[a photovoltaic cell's simulation (drift-diffusion, with HSE06's gap and AMSET on r2SCAN's bands)] Ag₂BeSiTe₄ in I4̄, tetragonal: power conversion efficiency under lamp illumination = 19.1 %, J–V curve fill factor under lamp irradiation = 73 %, short-circuit current per unit incident power under lamp illumination = 425 mA/W, Voc under lamp light = 0.61 V
[r²SCAN] O₆Sr₂TiZr in Fm3̄m, cubic: cell volume per atom = 13.0 Å³ per atom
[the RPA on the bulk modulus (on r2SCAN's orbitals)] TaPt3 in Pmmn: RPA bulk modulus = 292 GPa
[r2SCAN+U] BaCu₂O₁₀PtSr₂Y₂ in Cm, monoclinic: crystal density = 6.51 g/cm3, energy relative to the most stable decomposition products = 14 meV atom⁻¹
[r²SCAN] L10 TiGa in P4/mmm: crystal density = 6.33 g/cm3, energy relative to the most stable decomposition products = -18 meV atom⁻¹, crystal binding energy relative to isolated atoms = 4.29 eV atom⁻¹, D(EF) = 0.61 per eV per atom
[r²SCAN] (101̄2)-oriented C₂GaNb₄ surface in P6₃/mmc, hexagonal: surface energy per unit area = 2.61 J/m²
[r²SCAN] fluorite-type plumbous fluoride: cell volume per atom = 17.3 Å³ per atom [measured: volume 18.02 Å³/atom (diffraction)]
[r²SCAN] Mn3Al4Si2 in C2: B0 = 91 GPa
[r²SCAN] CoMn in P4/mmm, tetragonal: ΔEf = -0.07 eV atom⁻¹
[r²SCAN] (332)-oriented CuMnZr₄ surface in I422, tetragonal: work function φ = 3.79 eV
[PBEsol+DMFT at 600 K with a fixed double counting, paramagnetic] Co₆CuY₁₂ in Im3̄, cubic: gap in the paramagnetic DMFT spectral function = 0.0 eV, DFT+DMFT mass enhancement factor = 1.10, Sommerfeld coefficient γ per formula unit from DMFT = 44.8 mJ/(mol K²), largest equal-time local moment along one axis in DMFT = 1.42 μB, largest screened local moment along one axis from paramagnetic DMFT = 0.14 μB
[r2SCAN+U] La₁₁O₃₆V₁₂ in P1, triclinic: largest site-resolved magnetic moment = 1.48 μB, magnetization = 0.00 T, E(lowest non-FM order) − E(FM) = -10 meV per magnetic atom
[r²SCAN] ZnCoF6 in R-3: cell volume per atom = 12.0 Å³ per atom
[r2SCAN+DMFT at 600 K with a fixed double counting] alpha-titanium carbosilicide, double counting: fixed, bands: r2scan, kelvin: 600: magnetic-ion share of the DMFT DOS at the gap edge where that share is smaller (0 if gapless or if a wide band sets the gap) = 0.00 %
[r²SCAN] SrAlSi5O2N7 in P1, (010) surface (remark: may be polar): surface energy per unit area = 2.07 J/m²
[r²SCAN] (331)-oriented full-Heusler Fe₂MnSi surface: work function φ = 4.24 eV
[HSE] Sr2Mn2O5 in Pbam: computed Eg^dir = 3.15 eV
[HSE] MgSb₂O₆ (magnesium antimonate) in Pbcn, orthorhombic: computed VBM–CBM gap = 2.64 eV [measured: MgSb2O6 (P42/mnm): optical gap 4.3 eV (powder, optical)]
[r²SCAN] (144)-oriented Ge₅Si₁₁ surface in P1, triclinic (remark: may be polar): surface energy per unit area = 1.58 J/m²
[r²SCAN] Fe5Ge in P4/mmm: largest site-resolved magnetic moment = 2.91 μB, magnetization = 2.07 T, magnitude of the spin polarization at the Fermi level = 32 %, E(lowest non-FM order) − E(FM) = 18 meV per magnetic atom
[r²SCAN] Co₂GaSn in Fm3̄m, cubic: ΔEf = 0.06 eV atom⁻¹
[HSE] AgCrS₄Ti in I2₁2₁2₁, orthorhombic: computed VBM–CBM gap = 0.68 eV
[r2SCAN+rVV10] Ag2CdSiS4 in Pc: modulus of elasticity in shear = 15 GPa, modulus of elasticity = 41 GPa
[HSE] Ag₂BGaSe₄ in I4̄, tetragonal: computed VBM–CBM gap = 1.99 eV